Calculated properties

Task: estimate the DFT (PBEsol) result for AuCo₂Sn in P6̄m2, no. 187 (AFM, alternating (0001) planes).
Answer: maximum local spin moment 0.000 Bohr magnetons and relative energy (reference: run with ferromagnetic initial moments) 113.7 meV per Co atom

Q: What does r2SCAN meta-GGA give for a 2D form of InGaS₂ (lattice fixed to that of InGaSe₂) (remark: doubtful)?
A: The VBM depth below vacuum is 6.26 eV.

Q: What does HSE06@PBE give for PbZn₃Se₂Te₂ in Cm, no. 8?
A: The calculated lowest direct bandgap is 2.032 eV.

Q: What does r2SCAN+D3(BJ) give for Pt₂S₂SeTe in C2/m, no. 12 (+1% [010] uniaxial strain, lateral dimensions fixed)?
A: The calculated band gap E_g is 0.00 eV.

Q: What does DFT (PBEsol) give for VW₃ in Cmmm, no. 65 (+0.5% biaxial strain parallel to (001))?
A: The near-Fermi-level density of states (DOS, window half-width ≈ 0.2 eV) is 0.478 states/eV per atom, the total energy per atom referenced to zero strain is 1.102 meV atom⁻¹ and the mean in-plane stress (negative in compression) is 2.287 GPa.

Task: estimate the DFT (PBE) result for Ru3Pt in Pm-3m.
Answer: near-Fermi-level density of states (DOS, window half-width ≈ 0.2 eV) 1.056 states/eV per atom, Fermi-surface average of v_F 5.574 10⁵ m/s, G_H 187.6 GPa, VRH Young's modulus 464.4 GPa, single-crystal elastic constant C11 484.6 GPa and single-crystal elastic constant C12 200.1 GPa

Q: What does rigid-ion Morse (force field) give for h-barium titanate ([11̄00] axis strained uniaxially by -2%)?
A: The lowest zone-centre optic mode frequency (negative when imaginary) is 68.62 1/cm.

Task: estimate the DFT (PBEsol) result for Ba2TiSnO6 in Fm-3m (remark: doubtful: it includes the strain energy of another functional's geometry).
Answer: E_f -2.75 eV/atom

Q: What does WC give for Li₂Ti₃NbO₈ in R3̄m, no. 166?
A: The near-Fermi-level density of states (DOS, window half-width ≈ 0.4 eV) is 0.415 states/eV per atom.

Experiment gives unstrained PbZrO3 (Amm2) a volume of 14.36 Å³/atom (diffraction).
Q: What does PET-OMat-S (machine-learned potential) give for PbZrO₃ (lead zirconate) in Amm2, no. 38 ([010] axis strained uniaxially by +1.5%)?
A: The average volume per atom is 15.1 A^3/atom.

Task: estimate the DFT (PBE) result for CuAl3 in Pm-3m.
Answer: average volume per atom 15.2 A^3/atom

Q: What does LAK give for Cs2Pt3S2Se2 in Fmm2?
A: The m_e* is 0.93 m₀.